GGA-PBEsol gives Hf2Zr2O (P4/mmm) a cell volume per atom of 17.9 Å3/atom.
PET-OMAD-S+D3(BJ) (machine-learned potential) predicts that CaHgZnS3 (P3m1) has a cell volume per atom of 23.8 Å3/atom.
When unstrained Ca2SnO4 (Pbam) is measured, the volume is 13.02 Å³/atom (diffraction). HSE predicts that Ca2SnO4 (Pbam) (+1.5% biaxial strain in the (001) plane) has a cell volume per atom of 13.3 Å3/atom.
HSE gives ZrV4W (F-43m) a cell volume per atom of 15.0 Å3/atom.